- ZnSiN2 [R3m, No. 160], neutral Zn-site vacancy, calculated in a cell of 28 atoms: DFT (PBEsol) (remark: doubtful: the moment doesn't fit the electron count, so bands are partly filled on this k-mesh) calculated largest energy gap near the Fermi level 0.842 eV, calculated gap between the highest occupied and lowest unoccupied levels 0.000 eV
- tetragonal rutile VO2 (001) surface, 5.7 Å thick film: DFT-LDA electron work function 5.29 eV; vs lab value: VO2 (P21/c): work function = 4.81 eV
- CoNiGeSi3 (11-20) surface [R3m, No. 160], 7.7 Å thick film: r2SCAN+SOC electron work function 4.99 eV
- GeSi2N4 (010) surface [P21/m, No. 11], 6.0 Å thick film: HSE06@PBE electron affinity 4.23 eV
- In3NPSb (11-20) surface [P3m1, No. 156], 4.0 Å thick film: r2SCAN meta-GGA E_vac − E_VBM 5.34 eV
- MnSb (11-20) surface [P63/mmc, No. 194], 6.0 Å thick film: SevenNet-0 (machine-learned potential) surface energy 0.94 J m⁻²
- Bi2Sb4Se6Te3 [C2/m, No. 12], freestanding sheet, 2 monolayers: PBEsol+D3(BJ) hole effective mass mh* harmonically averaged over directions 0.312 m_e
- Ga6PAs5 [P3m1, No. 156], neutral P-on-As antisite defect (site 1 of 5), calculated in a cell of 36 atoms: PBE0@PBE calculated largest energy gap near the Fermi level 2.070 eV, calculated gap between the highest occupied and lowest unoccupied levels 2.070 eV
- MoS2, neutral S-on-Mo antisite defect in a sheet, calculated in a cell of 36 atoms: non-SCC DFTB+LJ (tight binding) calculated gap between the highest occupied and lowest unoccupied levels 0.155 eV
- ZrTiSe2Te2, freestanding sheet: DFT-LDA (remark: doubtful) electron work function 5.34 eV
- Al2GaAs3 (11-20) surface [P3m1, No. 156], 4.0 Å thick film: DFT (PBE) E_vac − E_VBM 5.55 eV
- A15 V3Sn [Pm-3n, No. 223]: r2SCAN meta-GGA lattice parameter a 4.939 angstrom; vs lab value: a = 4.96 Å (X-ray diffraction)
- ZrTi3O8 [C222, No. 21], Ti-site In (site 1 of 2), 1 out of 9: DFT (PBEsol) total magnetic moment per cell 1 Bohr magnetons, largest on-site spin moment 0.286 Bohr magnetons
- SnGeTe2 (11-20) surface [R3m, No. 160], 8.6 Å thick film: DFT (PBEsol) average nearest-neighbor distance 2.850 angstrom, separation of the film's two opposite outermost atomic planes 6.808 angstrom, separation of the closest pair of atoms 2.769 angstrom
- Al2PAs [P-3m1, No. 164], Al-site Be (site 2 of 5), 1 out of 24: DFT (PBE) DOS within ~0.4 eV of EF 0.223 states/eV per atom
- Al3InSb2As2 [Cmm2, No. 35]: revPBE (remark: doubtful: it includes the strain energy of another functional's geometry) formation enthalpy -0.26 eV per atom
- beta-Si3N4 [P63/m]: HSE06+D3(BJ) calculated largest energy gap near the Fermi level 5.790 eV, calculated gap between the highest occupied and lowest unoccupied levels 5.790 eV; vs lab value: Si3N4 (Fd-3m): band gap = 4.85 eV (powder, soft X-ray emission and absorption)
- WSSe [R3m, No. 160], freestanding sheet, 1L: r2SCAN meta-GGA (remark: doubtful) electron affinity 3.32 eV
- B2 ScAl (110) surface [Pm-3m, No. 221], 11.8 Å thick film: WC DOS within ~0.2 eV of EF 0.591 states/eV per atom
- MoP2 [Cmc21, No. 36]: DFT (PBEsol) lattice parameter a 3.123 angstrom, lattice constant b 11.14 angstrom, lattice constant c 4.949 angstrom, density 6.093 g/cm^3, average nearest-neighbor distance 2.264 angstrom, separation of the closest pair of atoms 2.162 angstrom; vs lab value: a = 3.145, b = 11.184, c = 4.984 Å (X-ray powder diffraction, on the paper's own axes)
- MgHgZn2S4 [P3m1, No. 156]: HSE06@PBE calculated minimum direct energy gap 2.019 eV
- Ru2CoPtAl4 (110) surface [P4/mmm, No. 123], 10.5 Å thick film: BLYP (remark: doubtful: it includes the strain energy of another functional's geometry) surface energy 1.22 J m⁻²
- rhombohedral WS2: vdW-DF formation enthalpy -0.95 eV per atom; vs lab value: WS2 (hexagonal, P63/mmc): formation enthalpy = -259.4 kJ/mol (298 K)
- IrTe2 [C2/m, No. 12]: rSCAN DOS within ~0.4 eV of EF 0.244 states/eV per atom
- Fe2SeTe [Pmmn, No. 59]: DFT-LDA (remark: doubtful: it includes the strain energy of another functional's geometry) formation enthalpy -0.10 eV per atom
- Al3GaAs4 [P-43m, No. 215]: DFT-LDA highest Γ-point phonon frequency of the simulation cell 378.4 cm-1
- orthorhombic NiGe (100) surface [Pnma, No. 62], 13.5 Å thick film: DFT-LDA (remark: doubtful: it includes the strain energy of another functional's geometry) surface energy 2.23 J m⁻²
- SnGe [P63mc, No. 186], Ge-site P, 1 out of 18: DFT-LDA (remark: doubtful) DOS within ~0.4 eV of EF 0.138 states/eV per atom
- MgSiN2 (11-20) surface [R-3m, No. 166], 5.7 Å thick film: r2SCAN+rVV10 (remark: doubtful: it includes the strain energy of another functional's geometry) surface energy 2.16 J m⁻²
- MoSTe [Cm, No. 8], neutral S-site vacancy (site 3 of 3), vs. pure elements, 27 atoms/cell: r2SCAN+rVV10 energy of formation 3.66 eV
- ScAlO3 [R3c], (11-20) surface, 10.1 Å film: DFT (PBE) calculated minimum direct energy gap 3.885 eV
- Mn2V2O7 (010) surface [C2/m, No. 12], 4.3 Å thick film: DFT-LDA E_vac − E_VBM 4.70 eV; vs lab value: Mn2V2O7 (phase not stated): ionisation energy = 5.5 eV (n-type film, UPS)